formula; symmetry; system; theory; remark; result; measured
glaserite K₃NaS₂O₈; -; -; PBEsol; -; V/N 14 Å3/atom; volume = 14.59 Å³/atom (diffraction)
Ga2PSb; -; (11-20) film, about 8 Å thick, with As for the outermost Sb; HSEsol; -; calculated band-gap energy 1.8 eV; -
LiNbO3-type lithium metatantalate; -; -; PBEsol; -; ε(0) 40; static permittivity = 44 (single crystal)
Sr3SnHf2O9; Cmmm; -; PBEsol; doubtful; mh* (harmonic average over directions) 1.152 m₀; -
As1 In2 Sb1; P4̄m2, tetragonal; -; PET-OMAD-S (machine-learned potential); -; K0 45 GPa; -
SnGeSb2Te5; Cm; (010) surface, 6.2 Å film; r2SCAN; -; surface energy per unit area 0.1 J/m^2; -
Sb1 Te3 Tl3; R3m, rhombohedral; -; r2SCAN; -; "unit-cell edge length a 11.07 Å; length of lattice vector c 7.366 Å"; -
C1 Ge5 Si2(112̄0) slab; P3m1, trigonal; 5.6-Å-thick slab; PBE; -; workfunction 4.6 eV; -
LaYNb2O8; C2; neutral O vacancy (site 2 of 4), 24-atom cell, from the pure elements; MACE-MPA-0 (machine-learned potential); -; defect formation enthalpy ΔHf 5.7 eV; -
TlGaTe2; I4/mcm; (101) surface, 7.9 Å film; PBE; -; valence band maximum below the vacuum level 4.6 eV; -
2H-copper(I) gallium oxide(112̄0) slab; -; 4.5-Å-thick slab; HSEsol; -; valence band maximum below the vacuum level 5.6 eV; -
Mo2 O2 S6 V1 W1; Cm, monoclinic; -; r2SCAN; -; density of states within about 0.4 eV of the Fermi energy 0.155 states/eV per atom; -
Ga1 In1 O3; R3c, rhombohedral; -; PBEsol; -; mh* (harmonic average over directions) 1.506 m₀; -
Mo2 S1 Se7 W2; Cm, monoclinic; -; HSE06@PBE; -; "calculated largest spacing between adjacent energy levels near the Fermi level 1.246 eV; calculated HOMO-LUMO energy gap ΔEHL 1.246 eV"; -
Li4SiO4; P-1; F substituting for O (site 2 of 4), 1 in 16; PBEsol+D3(BJ); doubtful: it includes the strain energy of another functional's geometry; substitutional energy 2.8 eV; -
In1 N4 Sc2 Y1; R3m, rhombohedral; neutral nitrogen vacancy (V_{N}) (next to 3 In and 3 Y), 32-site supercell, all Δμ = 0 relative to the elemental phases; r2SCAN; -; defect formation enthalpy ΔHf 2.6 eV; -
TiIrO4; Cmmm; (100) surface, 9.6 Å film; rev-vdW-DF2+U; -; density of states within about 0.2 eV of the Fermi energy 0.627 states/eV per atom; -
Nb1 P4 Ta1(010) slab; Cm, monoclinic; 9.7-Å-thick slab; PW91; -; workfunction 4.3 eV; -
Na2 Nb1 O6 Ta1; Fm3̄m, cubic; -; MACE-MPA-0 (machine-learned potential); -; K0 183 GPa; -
C1 Ge4 Si4 Sn1; Imm2, orthorhombic; -; PET-OMAD-S (machine-learned potential); -; E_form 0.2 eV/atom; -
Cd1 Hg1 Se1 Te1(112̄0) slab; P3m1, trigonal; 9.1-Å-thick slab; PBE0+D4; -; calculated band-gap energy 2.4 eV; -
In1 S1 Sb1 Te2; R3m, rhombohedral; free-standing 2D crystal, 2 monolayers; MACE-MPA-0+D3(BJ) (machine-learned potential); -; cleavage energy Ecl 0.5 J/m^2; -
As1 Ir2 S2 Sb1(001) slab; P2₁, monoclinic; 17.7-Å-thick slab; PBE; -; valence band maximum below the vacuum level 4.9 eV; -
C1 Mo1 N1 Nb1; P3m1, trigonal; hafnium incorporated on the niobium sublattice (Hf_{Nb}), on 1 of 9 sublattice sites; PBE; -; substitutional energy 0.0 eV; -
Al1 As2 Ga1; Cm, monoclinic; neutral arsenic vacancy (V_{As}) (site 1 of 4), supercell size: 36 atoms; LDA; -; "average nearest-neighbor outward relaxation at the defect site -0.279 Å; largest displacement magnitude among host-lattice atoms 0.465 Å"; -
Ge1 S4 Sb1 Sc1 Se1 Sn1; P3m1, trigonal; -; rVV10; -; CBM effective mass 0.64 m₀; -
Al2 F8 K1 Rb1; Cmmm, orthorhombic; -; LDA; doubtful: it includes the strain energy of another functional's geometry; E_mix (ref. KAlF₄ and RbAlF₄, both P4/mbm) 1.298 meV atom⁻¹; -
Ag1 Al3; P4/mmm, tetragonal; -1% biaxial strain in the (001) plane; PBE; -; "unit-cell edge length a 2.860 Å; length of lattice vector c 8.049 Å"; -
C4 Ge1 Sn5; Cm, monoclinic; neutral carbon vacancy (V_{C}) (site 1 of 4), 30-site supercell, all Δμ = 0 relative to the elemental phases; r2SCAN; doubtful: it includes the strain energy of another functional's geometry; defect formation enthalpy ΔHf -2.3 eV; -
As1 Au4 Bi2 P1 Sr4; Imm2, orthorhombic; -; PBEsol; -; mean separation ⟨d⟩ between phosphorus and its 3 closest neighbors 2.599 Å; -
Hf1 Ru2 Sc1(110) slab; P4/mmm, tetragonal; 4.6-Å-thick slab; PBE; -; "mean NN distance 2.642 Å; film thickness t from the outermost nuclear positions 2.295 Å; closest atom–atom distance 2.621 Å"; -
CaNiGeH; P4/nmm; Ga substituting for Ge, 25% Ga; vdW-DF-C09; -; density of states within about 0.4 eV of the Fermi energy 0.385 states/eV per atom; -